Simulation summary

crystal	space group	system	measured	method	calculated band gap [eV]
BaTaNbO$_{6}$	No. 8	-	-	DFT-PBEsol	3.6
Cd$_{3}$Zn$_{3}$SeTe$_{5}$	No. 156	-	-	r2SCANh	1.3
wurtzite CdS	No. 186	-1% uniaxial strain parallel to [1-100]	unstrained CdS (greenockite, P63mc): band gap 2.4 eV	hybrid DFT (HSE06)	2.0
CoSn	No. 63	-	CoSn (P6/mmm): band gap 0 eV (metallic, no gap)	PBEsol+DMFT	0.0
ZrSiO$_{4}$	No. 119	-	ZrSiO4 (phase not stated): band gap 6.5 eV (approximate)	DFT (r2SCAN)	5.4
Y$_{5}$AlN$_{6}$	No. 65	lattice parameters set to Sc$_{5}$AlN$_{6}$ values	-	hybrid DFT (HSE06)	0.5
MoRe$_{8}$	No. 139	-	-	hybrid DFT (HSE06)	0.0
Au$_{4}$Al$_{3}$	No. 139	+3.6% [110]/[001] shear strain	-	TASK	0.0